DFT results

| Compound | Symmetry | Case | Theory | Remark | Calculated E_g^dir [eV] | expt. |
|---|---|---|---|---|---|---|
| chalcopyrite AgInTe2 | - | - | B3LYP | - | 1.03 | smallest direct gap 1.12 eV (300 K, absorption) |
| CdSb-type ZnAs | - | on the r2SCAN structure | PBE0 | - | 1.95 | - |
| Y3Al5O12 garnet | - | on the r2SCAN structure | r2SCANh | - | 6.00 | band gap 6.6 eV (garnet) |
| tetragonal BaTiO3 | P4mm | - | r2SCAN+rVV10 | - | 2.63 | smallest direct gap 3.05 eV (298 K, optical absorption) |
| orthorhombic Ca2Ge | - | on the r2SCAN structure | G0W0@r2SCAN | - | 1.05 | - |
| monoclinic Bi2MoO6 | P2_1/c | - | HSEsol | - | 3.72 | - |
| rock-salt RbBr | Fm-3m | - | HSE06+D3 | - | 5.61 | band gap 7.2 eV |
| β-pyrochlore RbOs2O6 | - | - | HSE06+D3 | - | 0.47 | - |
| tetragonal Tl2TeBr6 | P4/mnc | on the r2SCAN+rVV10 structure | G0W0@r2SCAN | - | 3.50 | optical gap 2.06 eV (optical) |
| CsTmZnTe3 | Cmcm | - | HSE06+D3 | 4f levels left out | 2.03 | - |
| CsCl-type CsI | Pm-3m | - | BLYP | - | 3.55 | band gap 6.2 eV |
| BaSi2O5 | Pnma | - | r2SCANh | - | 6.55 | - |
| tetragonal Pb2MnO4 | P-42_1c | - | r2SCANh | - | 2.57 | - |
| rhombohedral In(OH)3 | R-3 | on the r2SCAN structure | CAM-B3LYP | - | 7.85 | In(OH)3 (Im-3): band gap 5.17 eV |
| triclinic Ba2B10O17 | P-1 | on the r2SCAN structure | G0W0@r2SCAN | - | 9.08 | - |
| K2Te | Fm-3m | on the r2SCAN+rVV10 structure | r2SCAN0 | - | 3.90 | - |
| rhombohedral NaInO2 | R-3m | on the r2SCAN structure | r2SCAN0 | - | 4.78 | band gap 3.9 eV (powder) |
| tetragonal BiOBr | P4/nmm | on the r2SCAN+rVV10 structure | DD-r2SCANH with spin-orbit coupling | - | 3.32 | smallest direct gap 3.0 eV (293 K, optical absorption) |
| trigonal SrMn2As2 | P-3m1 | - | r2SCANh | - | 2.01 | - |
| ilmenite NiTiO3 | R-3 | on the r2SCAN+U structure | B3LYP | - | 4.35 | - |
| monoclinic Ca4PrO(BO3)3 | Cm | - | r2SCAN0 | 4f levels left out | 7.17 | - |
| Pb3O4 | P42/mbc | on the r2SCAN structure | G0W0@r2SCAN | - | 2.59 | - |
| CaZn2P2 | P-3m1 | - | OFR2 | - | 1.16 | - |
| tetragonal Ca12Al14O33 | I-4 | on the r2SCAN structure | HSE06 with spin-orbit coupling | - | 3.16 | Ca12Al14O33 (I-43d): band gap 7.0 eV (stoichiometric insulating C12A7, approximate) |